## trigonal LiGeP (space group P3m1, no. 156)
PBEsol results
average volume per atom: 18.6 Å^3/atom

## HfTiZnIn (space group P4mm), +2.4% biaxial strain in the (001) plane
MS-B86bl results
average volume per atom: 18.5 Å^3/atom

## Ba2HgAuAs2 (space group P-6m2)
r2SCAN results
average volume per atom: 29.0 Å^3/atom

## tetragonal Cs2HfCl4Br2 (space group I4/mmm, no. 139)
r2SCAN results
average volume per atom: 33.7 Å^3/atom

## cubic BaSrZnMoO6 (space group F-43m, no. 216)
HSE06 results
average volume per atom: 12.9 Å^3/atom

## hexagonal Pt2Te (space group P63/mmc, no. 194)
r2SCAN results
average volume per atom: 19.6 Å^3/atom

## MgTlO6I (space group P312), at 8 GPa
MACE-MPA-0 (machine-learned potential) results
average volume per atom: 12.0 Å^3/atom

## orthorhombic Sc2AlN3 (space group Immm, no. 71), P = 5 GPa
PET-OMat-S (machine-learned potential) results
average volume per atom: 10.4 Å^3/atom

## monoclinic Sc2ZrPdPt2 (space group C2/c, no. 15)
PBEsol results
average volume per atom: 18.3 Å^3/atom

## tetragonal AgCuHgSnS4 (space group I-4, no. 82)
PBEsol results
average volume per atom: 22.3 Å^3/atom

## trigonal BaV2PdO8 (space group P-3, no. 147)
PBEsol results
average volume per atom: 14.0 Å^3/atom

## hexagonal NbIrP (space group P-62m, no. 189)
vdW-DF3-opt1 results
average volume per atom: 14.5 Å^3/atom

## tetragonal GeS2 (space group I-42d, no. 122)
rev-vdW-DF2 results
remark: doubtful: it relaxed to a cell whose proportions differ from the given one's by over 8%
average volume per atom: 23.5 Å^3/atom
experiment: volume 22.88 Å³/atom (diffraction)

## orthorhombic KLiCu2Br4 (space group I222, no. 23)
HISS results
average volume per atom: 28.6 Å^3/atom

## TaZn2Si (space group P4/mmm)
HSE06 results
average volume per atom: 14.7 Å^3/atom

## orthorhombic Li2GeSe3 (space group Imm2, no. 44), +1% isotropic strain within the (001) plane
PBEsol results
average volume per atom: 23.3 Å^3/atom